{"compound": "Ti2TaMoNi2 intermetallic", "space_group": "P4mm", "method": "HSE12s", "average volume per atom [Å³/atom]": 14.4}
{"compound": "Ag3SO4F", "space_group": "P-43m", "method": "DFT (r2SCAN)", "heat of formation [eV per atom]": -1.05}
{"compound": "Cu2HgPbS3Se", "space_group": "P1", "system": "P1 order with 67% unlike pairs", "method": "vdW-DF2", "remark": "doubtful: it includes the strain energy of another functional's geometry", "E − E(Cm ordering) [meV/atom]": -11.52}
{"compound": "In4AlP3SbAs", "space_group": "Cm", "system": "P1 order with 67% unlike pairs", "method": "hybrid DFT (HSE06)", "heat of formation [eV per atom]": -0.34}
{"compound": "cadmium gold fluoride (CdAuF5)", "space_group": "P-1", "system": "biaxial ε_∥ = -1.5%, (001) plane", "method": "DFT (r2SCAN)", "directional harmonic mean hole mass ⟨1/m_h*⟩⁻¹ [m_0]": 1.889, "E_strain [meV/atom]": 1.670, "direction-averaged in-plane stress σ_ip (positive for tension) [GPa]": -1.140}
{"compound": "Ca4RuO6", "space_group": "R-3c", "system": "-2.4% uniaxial strain along [0001]", "method": "TM", "mean density of states in a window of roughly ±0.4 eV centred on E_F [states/eV per atom]": 0.172, "spin polarisation of the electronic states near the Fermi level [%]": -90.99, "maximum site-projected spin moment [μ_B]": 1.406}
{"compound": "magnesium ruthenium palladium germanide (Mg3RuPd2Ge3)", "space_group": "P-62m", "method": "TM", "mean density of states in a window of roughly ±0.2 eV centred on E_F [states/eV per atom]": 0.472}
{"compound": "NbW4V5 intermetallic", "space_group": "P4/mmm", "method": "DFT-PBEsol", "lowest zone-center optical phonon frequency (negative if imaginary) [cm^-1]": 37.32}
{"compound": "Xe", "space_group": "P6_3/mmc", "system": "under 4.5 GPa", "method": "r²SCAN+D3(BJ)", "remark": "without LO-TO splitting", "highest optical phonon frequency at Γ [cm^-1]": 102}
{"compound": "HgBrI", "space_group": "Cmc21", "system": "at 4 GPa", "lab value": "HgBrI (alloy, Cmc21) at ambient pressure: band gap = 2.7 eV (approximate absorption edge from UV-vis diffuse reflectance)", "method": "TASK", "theoretical lowest direct band-gap energy E_dir [eV]": 2.045}
{"compound": "indium aluminum antimonide (In6AlSb7)", "space_group": "R3m", "system": "-2% [0001] uniaxial strain", "method": "DFT-PBEsol", "average volume per atom [Å³/atom]": 33.5}
{"compound": "Fe3CoPdMn intermetallic", "space_group": "P3m1", "system": "under 10 GPa", "method": "DFT-PBEsol", "mean density of states in a window of roughly ±0.2 eV centred on E_F [states/eV per atom]": 1.334, "spin polarisation of the electronic states near the Fermi level [%]": -1.18, "maximum site-projected spin moment [μ_B]": 2.406}
{"compound": "barium gold germanide (BaAu2Ge)", "space_group": "P6_3/mmc", "system": "constrained to the BaNi2Ge lattice", "method": "HISS", "theoretical E_gap [eV]": 0.00}
{"compound": "lead telluride (PbTe)", "space_group": "P6_3/mmc", "system": "+1% [0001] uniaxial strain", "method": "WC", "E_strain [meV/atom]": 0.400, "stress along the uniaxial loading direction (positive for tension) [GPa]": 0.398, "median of the energy distribution of optical transitions [eV]": 2.147}
{"compound": "Ag3AsO3", "space_group": "R3c", "system": "+1.5% biaxial strain in the (0001) plane", "method": "hybrid DFT (HSE06)", "theoretical lowest direct band-gap energy E_dir [eV]": 3.225}
{"compound": "chalcopyrite AgAlSe2", "lab value": "band gap = 2.7 eV (powder, diffuse reflectance)", "method": "hybrid DFT (HSE06)", "theoretical lowest direct band-gap energy E_dir [eV]": 2.259, "directional harmonic mean hole mass ⟨1/m_h*⟩⁻¹ [m_0]": 0.470}